compound  symmetry  theory  mean atomic volume [Å^3/atom]  experimental value
tetragonal silver cadmium gallium sulfide AgCd<sub>2</sub>GaS<sub>4</sub>  I-42m  MACE-MPA-0 (machine-learned potential)  24.3  AgCd2GaS4 (Pmn21): volume = 23.30 Å³/atom (293 K, diffraction)